Computed values

crystal	symmetry	case	measured	functional	remark	result
Br2 Cl2 Cs2 Ge1	I4/mmm, tetragonal	-	-	r2SCAN	without LO-TO splitting	ω_max(Γ) 135 cm^-1
C1 Fe2 Si2 Y2	C2/m, monoclinic	under 1.5 GPa	-	HISS	-	mean atomic volume 14.7 Å³ per atom
Cu7 Ru1	P4/mmm, tetragonal	-	-	PBEsol	-	bulk modulus 184 GPa
β-CuCNS	P63mc, hexagonal	-	band gap 3.6 eV	PBEsol	-	calculated E_gap 1.87 eV
In2 N3 Sc1	P-3m1, trigonal	-1.5% isotropic strain within the (0001) plane	-	r2SCAN	-	a 3.226 angstrom; unit-cell edge length c 7.987 angstrom; crystallographic density Dx 7.304 g/cm^3; average distance from each atom to its closest neighbor 2.278 angstrom; shortest Sc nearest-neighbour distance 2.247 angstrom; maximum first-shell Sc–neighbour separation r_max 2.247 angstrom
γ-indium monoselenide	R3m, rhombohedral	under uniaxial strain of +1.5% in the [1-100] direction	unstrained InSe (R3m): band gap 1.26 eV (300 K, Photoluminescence)	HSE06+D3(BJ)	-	calculated E_gap 1.04 eV
ordered Ga0.25Al0.75N	P-4m2, tetragonal	biaxially strained by -3.6% in the (001) plane, cell otherwise fixed	-	r2SCAN	-	strain-induced change in total energy 44.29 meV/atom; average in-plane normal stress (+ tensile, − compressive) -19.46 GPa
N2 Sc1 Y1	P-3m1, trigonal	-	-	r2SCAN	-	crystallographic density Dx 5.149 g/cm^3; average distance from each atom to its closest neighbor 2.347 angstrom; a 3.330 angstrom; unit-cell edge length c 16.31 angstrom; ⟨d⟩ from the Y site to its 6 NNs 2.401 angstrom
delafossite silver indium oxide	R-3m, rhombohedral	under uniaxial strain of +2% in the [11-20] direction	-	LDA	-	strain-induced change in total energy 2.287 meV/atom; uniaxial stress (tension positive) 2.536 GPa
B3 C1 Ti2 Zr4	C2, monoclinic	-	-	PET-OMAD-S (machine-learned potential)	-	bulk modulus 124 GPa
Li3 S1 Sb1 Se3	Cm, monoclinic	-	-	r2SCAN	-	wavenumber of the lowest-lying optical phonon at the Brillouin zone centre (negative if imaginary) 65.15 cm^-1
calcium pyrovanadate (Ca2V2O7)	P-1, triclinic	biaxially strained by +2% in the (001) plane, cell otherwise fixed	unstrained Ca2V2O7 (P-1): band gap 2.67 eV (powder, UV-visible absorption edge)	HSEsol	-	calculated E_gap 4.43 eV